* RbGaSbH in P3m1, no. 156: DFT (LDA) calculated width of the largest electronic gap close to E_F 0.539 eV, calculated HOMO-LUMO gap 0.539 eV
* AlSiCN in P3m1, no. 156, bismuth on the silicon site, 1-in-18 replacement: TM calculated width of the largest electronic gap close to E_F 1.999 eV, calculated HOMO-LUMO gap 0.193 eV
* chalcopyrite silver indium sulfide in I-42d, no. 122, sodium on the indium site, 1-in-8 replacement: DFT-r2SCAN calculated width of the largest electronic gap close to E_F 0.977 eV, calculated HOMO-LUMO gap 0.000 eV [experiment: undoped AgInS2 (chalcopyrite, I-42d): band gap = 1.9 eV (direct, at unspecified low temperature, electroreflectance)]
* In3GaAl2P6 in Cm, no. 8: DFT-r2SCAN calculated width of the largest electronic gap close to E_F 1.734 eV, calculated HOMO-LUMO gap 1.734 eV
* CoTeI, neutral Co vacancy in a sheet, 36-atom cell: HISS (remark: doubtful: the cells may be in different spin or electronic states, so their differences needn't come from the stated change) calculated width of the largest electronic gap close to E_F 0.677 eV, calculated HOMO-LUMO gap 0.677 eV, highest spin moment of any atom 0.974 μB
* ilmenite-type CuVO3 in R-3, no. 148, silver on the vanadium site, 1-in-8 replacement: DD-PBE0 calculated width of the largest electronic gap close to E_F 0.396 eV, calculated HOMO-LUMO gap 0.000 eV, net spin magnetisation per cell 4 μB, highest spin moment of any atom 0.459 μB
* ilmenite-type zinc metastannate in R-3, no. 148, tungsten on the zinc site, 1-in-8 replacement: DFT-HSE06 calculated width of the largest electronic gap close to E_F 2.084 eV, calculated HOMO-LUMO gap 1.158 eV, net spin magnetisation per cell 2 μB [experiment: undoped ZnSnO3 (R-3): band gap = 3.7 eV (powder, optical absorption)]
* strontium peroxide in Cmcm, no. 63, rubidium on the strontium site, 1-in-12 replacement: DFT-PBEsol (remark: doubtful: the moment doesn't fit the electron count, so bands are partly filled on this k-mesh) calculated width of the largest electronic gap close to E_F 2.550 eV, calculated HOMO-LUMO gap 0.000 eV
* KIBr2 in R-3m, no. 166: DFT-HSE06 calculated width of the largest electronic gap close to E_F 2.865 eV, calculated HOMO-LUMO gap 2.865 eV
* cadmium tin phosphide chalcopyrite, scandium on the cadmium site, 1-in-8 replacement: HSE12s (remark: doubtful: the moment doesn't fit the electron count, so bands are partly filled on this k-mesh) calculated width of the largest electronic gap close to E_F 1.336 eV, calculated HOMO-LUMO gap 0.000 eV, net spin magnetisation per cell 0.750 μB, highest spin moment of any atom 0.256 μB [experiment: undoped CdSnP2 (I-42d): band gap = 1.17 eV]
* In5Ga2P6As in R3m: DFT-HSE06 calculated width of the largest electronic gap close to E_F 0.923 eV, calculated HOMO-LUMO gap 0.923 eV
* Ca6Si2O in P2_1/c, no. 14, titanium on the calcium site (site 1 of 3), 1-in-24 replacement: LC-ωPBE calculated width of the largest electronic gap close to E_F 4.845 eV, calculated HOMO-LUMO gap 4.845 eV, net spin magnetisation per cell 2 μB, highest spin moment of any atom 1.541 μB
* NbVO5 in Pnma, no. 62, ruthenium on the niobium site, 1-in-4 replacement: DFT-PBEsol (remark: doubtful: the moment doesn't fit the electron count, so bands are partly filled on this k-mesh) calculated width of the largest electronic gap close to E_F 0.398 eV, calculated HOMO-LUMO gap 0.000 eV
* hafnium diselenide, arsenic on the selenium site in a sheet, 1-in-32 replacement: DFT-r2SCAN calculated width of the largest electronic gap close to E_F 0.908 eV, calculated HOMO-LUMO gap 0.000 eV
* kesterite CZTS: r2SCAN+D3(BJ)-ATM+SOC calculated width of the largest electronic gap close to E_F 0.466 eV, calculated HOMO-LUMO gap 0.466 eV
* RuSi4P4 in P1, no. 1, aluminum on the silicon site (site 2 of 4), 1-in-16 replacement: DFT-r2SCAN calculated width of the largest electronic gap close to E_F 1.538 eV, calculated HOMO-LUMO gap 0.000 eV [experiment: undoped RuSi4P4 (P1): optical gap = 1.9 eV (at an unstated temperature, by diffuse reflectance)]
* indium monosulfide in Pnnm, no. 58, hafnium on the indium site, 1-in-16 replacement: r2SCAN+SOC calculated width of the largest electronic gap close to E_F 0.719 eV, calculated HOMO-LUMO gap 0.000 eV [experiment: undoped InS (orthorhombic, Pnnm): band gap = 2.07 eV (4.2 K)]
* NiZrF6 in R-3, no. 148, neutral nickel-site vacancy, simulation box of 32 atoms: MN15 (remark: doubtful: the run may have ended in a false, metastable or unconverged electronic or spin state) calculated width of the largest electronic gap close to E_F 2.751 eV, net spin magnetisation per cell 4 μB, highest spin moment of any atom 1.233 μB
* Rb2ZnAsH in P21/m, Ga substituting for Zn, 1 in 6: GW (G₀W₀@r2SCAN) calculated width of the largest electronic gap close to E_F 1.410 eV, calculated HOMO-LUMO gap 1.410 eV
* CoSb2O3Br2, nanosheet: N12-SX calculated width of the largest electronic gap close to E_F 3.785 eV, calculated HOMO-LUMO gap 3.785 eV, highest spin moment of any atom 2.642 μB
* strontium thioaluminate in Cccm, no. 66, neutral strontium-site vacancy, simulation box of 28 atoms: RS-DDH calculated width of the largest electronic gap close to E_F 3.885 eV, calculated HOMO-LUMO gap 1.349 eV, net spin magnetisation per cell 2 μB, highest spin moment of any atom 0.547 μB
* InGa3TeSe3 in P3m1, no. 156, chlorine on the selenium site (site 2 of 3), 1-in-12 replacement: r2SCAN+D3(BJ) (remark: doubtful: the moment doesn't fit the electron count, so bands are partly filled on this k-mesh) calculated width of the largest electronic gap close to E_F 0.297 eV, calculated HOMO-LUMO gap 0.000 eV
* ordered SiS1.5Se0.5 in Cm, no. 8, chlorine on the sulfur site (site 2 of 3), 1-in-24 replacement: evGW0@r2SCAN calculated width of the largest electronic gap close to E_F 2.783 eV, calculated HOMO-LUMO gap 1.780 eV
* scheelite-type strontium chromate, vanadium on the chromium site, V doping level: 25%: DFT-r2SCAN calculated width of the largest electronic gap close to E_F 2.429 eV, calculated HOMO-LUMO gap 0.107 eV [experiment: undoped SrCrO4 (P21/c): band gap = 2.44 eV (powder, UV-visible diffuse reflectance)]
* chalcopyrite cadmium silicon arsenide in I-42d, no. 122, palladium on the cadmium site, 1-in-10 replacement: r2SCAN+rVV10 (remark: doubtful) calculated width of the largest electronic gap close to E_F 0.572 eV [experiment: undoped CdSiAs2 (chalcopyrite, I-42d): band gap = 1.55 eV (at Γ)]
* chalcopyrite magnesium silicon arsenide, chlorine on the arsenic site, Cl doping level: 5%: DD-RSH-CAM calculated width of the largest electronic gap close to E_F 1.671 eV, calculated HOMO-LUMO gap 1.671 eV [experiment: undoped MgSiAs2 (I-42d): band gap = 1.83 eV]
* Cd2Zn2SeTe3 in C2, no. 5, iodine on the tellurium site (site 1 of 2), 1-in-12 replacement: DFT-r2SCAN calculated width of the largest electronic gap close to E_F 1.273 eV, calculated HOMO-LUMO gap 0.000 eV
* Cd6SSe2Te3 in C222, no. 21, neutral cadmium-site vacancy (next to 2 Se and 2 Te), simulation box of 24 atoms: DFT-HSE06 calculated width of the largest electronic gap close to E_F 1.483 eV, calculated HOMO-LUMO gap 1.483 eV
* Sc4In2AlN7 in Cm, no. 8, neutral nitrogen-site vacancy (site 7 of 7), simulation box of 42 atoms: DFT-HSE06 calculated width of the largest electronic gap close to E_F 1.710 eV, calculated HOMO-LUMO gap 0.000 eV
* silica in Cmc2_1, no. 36, neutral oxygen-site vacancy (site 1 of 5), simulation box of 24 atoms: DFT-HSE06 calculated width of the largest electronic gap close to E_F 6.782 eV, calculated HOMO-LUMO gap 6.782 eV [experiment: undoped SiO2 (phase not stated): band gap = 9.0 eV (indirect)]
* MgHg5SeTe5 in P1, neutral Hg vacancy (site 3 of 5), 36-atom cell: DFT-HSE06 calculated width of the largest electronic gap close to E_F 0.396 eV, calculated HOMO-LUMO gap 0.000 eV
* MgNi2IrO6 in R3, no. 146, tin on the nickel site (site 1 of 2), 1-in-8 replacement: SCAN0 (remark: doubtful) calculated width of the largest electronic gap close to E_F 0.446 eV, calculated HOMO-LUMO gap 0.000 eV, net spin magnetisation per cell 4 μB, highest spin moment of any atom 1.693 μB